NaS2Sc (space group R-3m) was studied in GGA-PBEsol, where its second-order elastic constant C33 equals 86.13 GPa, its second-order elastic constant C44 equals 32.25 GPa, its Poisson's ratio (Hill) equals 0.232, its polycrystalline P-wave velocity equals 6.130 km s⁻¹, its aggregate shear-wave velocity VS equals 3.622 km s⁻¹ and its Debye temperature (elastic) equals 442.6 K. Within GGA-PBEsol, GaN3ScY (space group P3m1) (keeping the ScInGaN3 lattice) is found to have a second-order elastic constant C33 of 435.0 GPa, a second-order elastic constant C44 of 101.2 GPa, a Poisson's ratio (Hill) of 0.298, a polycrystalline P-wave velocity of 7.930 km s⁻¹, an aggregate shear-wave velocity VS of 4.255 km s⁻¹ and a Debye temperature (elastic) of 634.8 K. Within GGA-PBEsol, AlBN2 (space group P-4m2) is found to have a second-order elastic constant C33 of 516.0 GPa, a second-order elastic constant C44 of 212.3 GPa, a Poisson's ratio (Hill) of 0.228, an empirical-model Hv of 26.93 GPa, a polycrystalline P-wave velocity of 12.22 km s⁻¹ and an aggregate shear-wave velocity VS of 7.256 km s⁻¹. MgO2Zn (space group P3m1) ((0001) in-plane biaxial strain of +1.5%) was studied in GGA-PBEsol, where its second-order elastic constant C33 equals 133.2 GPa, its second-order elastic constant C44 equals 48.11 GPa, its strain energy equals 2.777 meV/atom, its average in-plane normal stress (+ tensile, − compressive) equals 2.675 GPa, its Poisson's ratio (Hill) equals 0.349 and its polycrystalline P-wave velocity equals 6.471 km s⁻¹. Experimentally, unstrained OZn (P63mc) has a C33 of 210.9 GPa (single crystal, 300 K). Experimentally, unstrained OZn (hexagonal, point group 6mm, P63mc) has a longitudinal speed of sound of 6400 m/s, or 6.4 km/s (single crystal, extensional mode). Experimentally, unstrained OZn (wurtzite, P63mc) has a Poisson's ratio of 0.353 (Voigt average from measured single-crystal stiffnesses). Experimentally, unstrained OZn (zincite, P63mc) has a C44 of 44.1 GPa (single crystal, 298 K). Within GGA-PBEsol, OZn ((0001) in-plane biaxial strain of +3.6%) is found to have a second-order elastic constant C33 of 145.2 GPa, a second-order elastic constant C44 of 41.99 GPa, a strain energy of 17.86 meV/atom, an average in-plane normal stress (+ tensile, − compressive) of 7.040 GPa, a Poisson's ratio (Hill) of 0.352 and a polycrystalline P-wave velocity of 5.636 km s⁻¹. As measured, La2O3 (P-3m1) at ambient pressure has a Debye temperature of 433 K. hexagonal La2O3 (at a pressure of 6 GPa) was studied in GGA-PBEsol, where its second-order elastic constant C33 equals 148.0 GPa, its second-order elastic constant C44 equals 78.53 GPa, its Poisson's ratio (Hill) equals 0.339, its polycrystalline P-wave velocity equals 5.545 km s⁻¹, its aggregate shear-wave velocity VS equals 2.736 km s⁻¹ and its Debye temperature (elastic) equals 368.6 K. Within GGA-PBEsol, Al5Ta (space group P6322) is found to have a second-order elastic constant C33 of 221.5 GPa, a second-order elastic constant C44 of 79.85 GPa, a Poisson's ratio (Hill) of 0.254, a polycrystalline P-wave velocity of 6.134 km s⁻¹, an aggregate shear-wave velocity VS of 3.523 km s⁻¹ and a Debye temperature (elastic) of 462.5 K. N3VZr2 (space group P-3m1) was studied in GGA-PBEsol (remark: doubtful), where its second-order elastic constant C33 equals 443.8 GPa, its second-order elastic constant C44 equals 200.9 GPa, its Drude plasma energy ħω_p averaged over directions equals 5.760 eV, its ωp (basal plane) equals 5.623 eV, its intraband plasma frequency ωp (E ∥ c) equals 6.026 eV and its ρ0λ averaged over transport directions equals 8.297 10⁻¹⁶ Ω m². FISr (space group P4/nmm) was studied in GGA-PBEsol, where its second-order elastic constant C33 equals 13.92 GPa, its second-order elastic constant C44 equals 13.62 GPa, its Poisson's ratio (Hill) equals 0.207, its polycrystalline P-wave velocity equals 2.796 km s⁻¹, its aggregate shear-wave velocity VS equals 1.700 km s⁻¹ and its Debye temperature (elastic) equals 188.4 K. Within GGA-PBEsol, cristobalite-type BPO4 (space group I-4) is found to have a second-order elastic constant C33 of 160.1 GPa, a second-order elastic constant C44 of 62.11 GPa, a Poisson's ratio (Hill) of 0.110, a polycrystalline P-wave velocity of 7.042 km s⁻¹, an aggregate shear-wave velocity VS of 4.660 km s⁻¹ and a Debye temperature (elastic) of 689.9 K. As measured, B2Mo (phase not stated) has a Debye temperature of 534 K (calorimetric, low-temperature heat capacity). Within GGA-PBEsol, alpha-B2Mo (space group P6/mmm) is found to have a second-order elastic constant C33 of 428.9 GPa, a second-order elastic constant C44 of 155.5 GPa, a Poisson's ratio (Hill) of 0.271, a polycrystalline P-wave velocity of 8.559 km s⁻¹, an aggregate shear-wave velocity VS of 4.800 km s⁻¹ and a Debye temperature (elastic) of 776.0 K. Within GGA-PBEsol, GaInN2 (space group P3m1) ((0001) in-plane biaxial strain of -2%) is found to have a second-order elastic constant C33 of 348.8 GPa, a second-order elastic constant C44 of 56.20 GPa, a strain energy of 11.28 meV/atom, an average in-plane normal stress (+ tensile, − compressive) of -6.463 GPa, a Poisson's ratio (Hill) of 0.318 and a polycrystalline P-wave velocity of 6.298 km s⁻¹. As measured, S2Sn (2H (also labelled 1T), trigonal berndtite, P-3m1) at ambient pressure has a C33 of 39 GPa (single crystal, 295 K, rho*v_L^2 from time-domain Brillouin scattering velocity). 2H-S2Sn (space group P-3m1) (at a pressure of 6 GPa) was studied in PBE+D3(BJ), where its second-order elastic constant C33 equals 85.51 GPa, its second-order elastic constant C44 equals 27.78 GPa and its Poisson's ratio (Hill) equals 0.297. As measured, unstrained O2Si (amorphous) has a Poisson's ratio of 0.164 and a longitudinal speed of sound of 5.9 km/s. beta-cristobalite O2Si (space group I-42d) ((001) in-plane biaxial strain of +3%) was studied in GGA-PBEsol, where its second-order elastic constant C33 equals 74.03 GPa, its second-order elastic constant C44 equals 17.12 GPa, its strain energy equals 3.071 meV/atom, its average in-plane normal stress (+ tensile, − compressive) equals 1.197 GPa, its Poisson's ratio (Hill) equals 0.049 and its polycrystalline P-wave velocity equals 5.295 km s⁻¹. Within GGA-PBEsol, CN2Zr3 (space group I4/mmm) is found to have a second-order elastic constant C33 of 539.0 GPa, a second-order elastic constant C44 of 151.0 GPa, a Drude plasma energy ħω_p averaged over directions of 6.514 eV, an ωp (basal plane) of 7.060 eV, an intraband plasma frequency ωp (E ∥ c) of 5.256 eV and a ρ0λ averaged over transport directions of 10.19 10⁻¹⁶ Ω m². MgY (space group R-3m) was studied in GGA-PBEsol, where its second-order elastic constant C33 equals 96.75 GPa, its second-order elastic constant C44 equals 17.95 GPa, its maximum phonon frequency at Γ (simulation cell) equals 229.4 1/cm, its Poisson's ratio (Hill) equals 0.287, its polycrystalline P-wave velocity equals 4.505 km s⁻¹ and its aggregate shear-wave velocity VS equals 2.463 km s⁻¹. Measurements on Sn (I41/amd) find a transverse speed of sound of 1670 m/s (298 K, rolled). Measurements on Sn (beta (white tin), I41/amd) find a Poisson's ratio of 0.33. Measurements on Sn (body-centred tetragonal, I41/amd) find a Knoop hardness of 7 kgf/mm², or 0.069 GPa. Measurements on Sn (phase not stated) find a longitudinal speed of sound of 3.32 km/s (bulk (plate) velocity). Within GGA-PBEsol, Sn (space group P63/mmc) is found to have a second-order elastic constant C33 of 82.78 GPa, a second-order elastic constant C44 of 19.12 GPa, a Poisson's ratio (Hill) of 0.276, an empirical-model Hv of 3.359 GPa, a polycrystalline P-wave velocity of 3.567 km s⁻¹ and an aggregate shear-wave velocity VS of 1.983 km s⁻¹. Within GGA-PBEsol, C2GeSi (space group P-4m2) is found to have a second-order elastic constant C33 of 351.3 GPa, a second-order elastic constant C44 of 213.3 GPa, a Poisson's ratio (Hill) of 0.178, an empirical-model Hv of 25.27 GPa, a polycrystalline P-wave velocity of 9.562 km s⁻¹ and an aggregate shear-wave velocity VS of 5.984 km s⁻¹. In experiments on La2S3 (I-43d), the Debye temperature is 320 K (calorimetric, adiabatic calorimetry). La2S3 (space group P-3m1) was studied in GGA-PBEsol, where its second-order elastic constant C33 equals 56.66 GPa, its second-order elastic constant C44 equals 41.08 GPa, its Poisson's ratio (Hill) equals 0.342, its polycrystalline P-wave velocity equals 4.319 km s⁻¹, its aggregate shear-wave velocity VS equals 2.115 km s⁻¹ and its Debye temperature (elastic) equals 240.0 K. Within GGA-PBEsol, AlN2Sc (space group R-3m) is found to have a second-order elastic constant C33 of 512.6 GPa, a second-order elastic constant C44 of 147.5 GPa, a Poisson's ratio (Hill) of 0.215, a polycrystalline P-wave velocity of 10.29 km s⁻¹, an aggregate shear-wave velocity VS of 6.200 km s⁻¹ and a Debye temperature (elastic) of 956.5 K. cristobalite-type BAsO4 (space group I-4) was studied in GGA-PBEsol, where its second-order elastic constant C33 equals 105.4 GPa, its second-order elastic constant C44 equals 48.05 GPa, its Poisson's ratio (Hill) equals 0.190, its polycrystalline P-wave velocity equals 5.452 km s⁻¹, its aggregate shear-wave velocity VS equals 3.374 km s⁻¹ and its Debye temperature (elastic) equals 489.2 K. FLuO (space group R-3m) was studied in GGA-PBEsol, where its second-order elastic constant C33 equals 218.4 GPa, its second-order elastic constant C44 equals 86.63 GPa, its Poisson's ratio (Hill) equals 0.306, its polycrystalline P-wave velocity equals 5.129 km s⁻¹, its aggregate shear-wave velocity VS equals 2.712 km s⁻¹ and its Debye temperature (elastic) equals 390.7 K. Within GGA-PBEsol, AlC2Nb (space group P-6m2) is found to have a second-order elastic constant C33 of 490.7 GPa, a second-order elastic constant C44 of 84.84 GPa, a Drude plasma energy ħω_p averaged over directions of 2.047 eV, an ωp (basal plane) of 1.985 eV, an intraband plasma frequency ωp (E ∥ c) of 2.167 eV and a ρ0λ averaged over transport directions of 48.24 10⁻¹⁶ Ω m². KLaO2 (space group R-3m) was studied in GGA-PBEsol, where its second-order elastic constant C33 equals 94.86 GPa, its second-order elastic constant C44 equals 24.80 GPa, its Poisson's ratio (Hill) equals 0.274, its polycrystalline P-wave velocity equals 5.055 km s⁻¹, its aggregate shear-wave velocity VS equals 2.822 km s⁻¹ and its Debye temperature (elastic) equals 355.6 K. HfO4Si (space group I41/amd) (at a pressure of 6 GPa) was studied in GGA-PBEsol, where its second-order elastic constant C33 equals 519.6 GPa, its second-order elastic constant C44 equals 114.6 GPa, its Poisson's ratio (Hill) equals 0.309, its polycrystalline P-wave velocity equals 7.583 km s⁻¹, its aggregate shear-wave velocity VS equals 3.986 km s⁻¹ and its Debye temperature (elastic) equals 606.0 K. Measurements on B2Hf (P6/mmm) find a Poisson's ratio of 0.12 (polycrystal). Within GGA-PBEsol, AlB2-type B2Hf is found to have a second-order elastic constant C33 of 474.9 GPa, a second-order elastic constant C44 of 277.6 GPa, a maximum phonon frequency at Γ (simulation cell) of 823.7 1/cm, a Poisson's ratio (Hill) of 0.135, a polycrystalline P-wave velocity of 7.311 km s⁻¹ and an aggregate shear-wave velocity VS of 4.751 km s⁻¹. N2ScY (space group R3m) was studied in GGA-PBEsol, where its second-order elastic constant C33 equals 218.1 GPa, its second-order elastic constant C44 equals 24.93 GPa, its Poisson's ratio (Hill) equals 0.383, its polycrystalline P-wave velocity equals 6.451 km s⁻¹, its aggregate shear-wave velocity VS equals 2.810 km s⁻¹ and its Debye temperature (elastic) equals 375.1 K. HfTi2C3 (space group I4/mmm) was studied in r²SCAN, where its second-order elastic constant C33 equals 523.0 GPa, its second-order elastic constant C44 equals 180.4 GPa, its Drude plasma energy ħω_p averaged over directions equals 3.229 eV, its ωp (basal plane) equals 3.080 eV, its intraband plasma frequency ωp (E ∥ c) equals 3.508 eV and its ρ0λ averaged over transport directions equals 28.65 10⁻¹⁶ Ω m². CaRh2Si2 (space group I4/mmm) was studied in GGA-PBEsol, where its second-order elastic constant C33 equals 208.2 GPa, its second-order elastic constant C44 equals 76.59 GPa, its Poisson's ratio (Hill) equals 0.246, its polycrystalline P-wave velocity equals 6.310 km s⁻¹, its aggregate shear-wave velocity VS equals 3.664 km s⁻¹ and its Debye temperature (elastic) equals 476.9 K. Within GGA-PBEsol, Al5NbTaTi (space group P4/mmm) is found to have a second-order elastic constant C33 of 231.6 GPa, a second-order elastic constant C44 of 98.56 GPa and a Poisson's ratio (Hill) of 0.259. Within GGA-PBEsol, CdS2Zn (space group P3m1) is found to have a second-order elastic constant C33 of 127.1 GPa, a second-order elastic constant C44 of 19.83 GPa, a Poisson's ratio (Hill) of 0.345, a polycrystalline P-wave velocity of 4.631 km s⁻¹, an aggregate shear-wave velocity VS of 2.250 km s⁻¹ and a Debye temperature (elastic) of 268.9 K. ScInN2 (space group P3m1) (+2.4% biaxial strain in the (0001) plane) was studied in GGA-PBEsol, where its second-order elastic constant C33 equals 85.77 GPa, its second-order elastic constant C44 equals 61.90 GPa, its strain energy equals 9.101 meV/atom, its average in-plane normal stress (+ tensile, − compressive) equals 3.724 GPa, its Poisson's ratio (Hill) equals 0.345 and its polycrystalline P-wave velocity equals 5.347 km s⁻¹.